Task: estimate the vdW-DF3-opt2 result for La<sub>5</sub>Ge<sub>3</sub> [P6<sub>3</sub>/mcm, no. 193].
Answer: cell parameter a 8.964 Å and length of lattice vector c 6.817 Å
Experiment gives it a = 8.96, c = 6.8 Å (hexagonal).

Task: estimate the r2SCAN+D4 result for rhombohedral samarium.
Answer: cell parameter a 3.668 Å and length of lattice vector c 26.363 Å
Measurements on it find a = 3.622 Å (9-layer polytype, powder, Debye-Scherrer XRD).

Task: estimate the revPBE+D3 result for CaZnOS [P63mc].
Answer: cell parameter a 3.727 Å and length of lattice vector c 11.303 Å
When CaZnOS (P63mc) is measured, a = 3.757 Å (hexagonal).

Q: What does BEEF-vdW give for α-titanium silicocarbide?
A: The cell parameter a is 3.071 Å and the length of lattice vector c is 17.699 Å.
Experiment gives Ti3SiC2 (P63/mmc) a = 3.067, c = 17.671 Å (312 MAX phase).